ZrNF (#43) was studied in r2SCAN meta-GGA, where its density equals 5.48 g/cm³ and its cohesive energy equals 6.59 eV/atom.
Within DFT (PBE), Rh2BeH2 (#139) is found to have a magnetic moment of 0.00 μB/atom.
Within VASP (PBEsol), 10^17.6 cm⁻³ Nb-doped MoS2 from growth at 1100 °C and anion share 0.6 is found to have a log10 of the holes per cm³ of 17.33, an acceptor level of 0.0980 eV, a log10 of the solubility per cm³ of 20.84 and a supersaturation of -1.45 eV.
cubic (3C) SiC with aluminum doping of 10^19 cm⁻³, annealed at 1200 °C after growth at 1800 °C, an anion share of 0.5 and a hydrogen pressure of 10^−1 bar was studied in our DFT code (r2SCAN) (remark: hydrogen from H2 or its compound with the anion, whichever gives it the lower chemical potential), where its log10 of the holes per cm³ equals 18.86, its acceptor level equals 0.0839 eV and its supersaturation equals -0.766 eV.
Within BEEF-vdW against the same mixture relaxed again, Ni2RhZn2 (#65) (compare: mixture) is found to have an energy in BEEF-vdW above the mixture of its competing phases of 43 meV per atom.
IrB3S3 (#36) was studied in r2SCAN meta-GGA, where its bulk modulus equals 168 GPa.
Within r2SCAN meta-GGA, BaB2O4 (#97) is found to have a volume of 16.2 Å³/atom. In experiments on BaB2O4 (R3c), the volume is 13.87 Å³/atom (298 K, diffraction).
Within r2SCAN meta-GGA, B8 BaO is found to have a density of 6.02 g/cm³ and a cohesive energy of 5.08 eV/atom. Measurements on BaO (Fm-3m) find a cohesive energy of 241 kcal/mol (298 K). Measurements on BaO (rock salt, Fm-3m) find a density of 6.001 g/cm³ (296 K, X-ray density).
polycrystalline Al containing 0.24% Ca (grain size 60 nm, Σ5(310) boundaries) was studied in PBE saddle and defect formation energies, where its activation energy of the metal in the covered boundary equals 0.984 eV.
Within r2SCAN+rVV10, Li2PbZnO4 (#121) is found to have a magnetic moment of 0.00 μB/atom.
Li3NpO5 (#63) was studied in r2SCAN+rVV10, where its formation energy equals -2.46 eV/atom.
La2Sc2Ru3H2 (#139) was studied in r2SCAN meta-GGA, where its magnetic moment equals 0.00 μB/atom.
Ba2SeS (R-3m) was studied in r2SCAN meta-GGA, where its density equals 4.59 g/cm³, its energy above competing phases equals 4 meV/atom and its cohesive energy equals 4.79 eV/atom.
Within r2SCAN+rVV10, CeN (#225) is found to have a largest atomic moment of 0.56 μB, a magnetisation of 0.24 T, a size of the spin polarisation at Fermi level of 64 % and a lead of parallel spins over the best other order of 5.5 meV per magnetic atom.
The (110) surface of La3Mg3Ni2Au (Pnma) (no spin) was studied in r2SCAN meta-GGA, where its work function equals 2.93 eV.
Within r2SCAN+rVV10, CsPd2Si2 (#139) is found to have a density of 5.41 g/cm³, an energy above competing phases of 159 meV/atom, a cohesive energy of 4.19 eV/atom and a states at Fermi level of 0.43 per eV per atom.
Within DFT (PBE), H3C–Si–Si(O)–H dimers at +1.5% strain is found to have a strain and crowding energy of 1.05 eV per dimer.
Within DFT (PBE), H2N–Si(NH)–O–Si–H dimers at −1% strain is found to have a strain and crowding energy of 0.89 eV per dimer and an ionisation energy of 3.87 eV.
Sc2Ti8As11(0001) surface (#187) was studied in r2SCAN meta-GGA, where its work function equals 5.79 eV.
Within r2SCAN+rVV10, BaTh4IrPt4 (#63) is found to have a calculated band gap of 0.00 eV.
Within r2SCAN+rVV10, Rb2YbI2Cl2 (#139) is found to have a density of 4.28 g/cm³, an energy above competing phases of -17 meV/atom and a cohesive energy of 3.50 eV/atom.
Within r2SCAN meta-GGA, MoNi6Si (#65) is found to have a density of 8.98 g/cm³, an energy above competing phases of 58 meV/atom, a cohesive energy of 4.96 eV/atom and a states at Fermi level of 0.58 per eV per atom.
Within HSE (33% exact exchange) defect energies in mass action, 10^18.4 cm⁻³ Na-doped SnS from growth at 300 °C and anion share 1 (remark: in holes, at the solubility limit) is found to have a log10 of the doping limit per cm³ of 19.01.
Within VASP (PBEsol with hybrid band edges), cubic (3C) SiC with aluminum doping of 10^16.5 cm⁻³, grown at 1200 °C and anion share 0.9 is found to have a log10 of the holes per cm³ of 16.49, an acceptor level of 0.0839 eV, a log10 of the compensating charge per cm³ of 12.09 and a supersaturation of -0.812 eV.
Nb2Sn5(010) surface (#12) (another cut) was studied in r2SCAN+rVV10, where its surface energy equals 0.75 J/m2.
Within BEEF-vdW, on RPBE's structures, the (111) surface of cubic Laves phase LaAl2 (Fd-3m) is found to have an adsorption energy of C by BEEF-vdW of 2.05 eV.
Within r2SCAN+U, scaled to measurement, KTlZn2F6 (#225) is found to have an energy of Mn²⁺'s emission from r2SCAN+U of 2.12 eV.
Within our DFT code (r2SCAN), SnSe with 30% SnS, doped with 10^18.3 cm⁻³ Na, grown at 300 °C with anion share 1 is found to have a log10 of the holes per cm³ of 19.39, an acceptor level of 0.00115 eV and a supersaturation of -0.288 eV.
Within DFT (PBEsol), Re3B (#12) is found to have a magnetic moment of 0.00 μB/atom.
CsBaAs (#129) was studied in HSE06 hybrid DFT, where its calculated least direct gap equals 1.52 eV.
Ca3LaBi3 (#161) was studied in r2SCAN+rVV10, where its volume equals 32.5 Å³/atom.
Within r2SCAN meta-GGA, pyroxene-type BiGaO3 is found to have a density of 7.80 g/cm³, an energy above competing phases of 16 meV/atom and a cohesive energy of 4.41 eV/atom.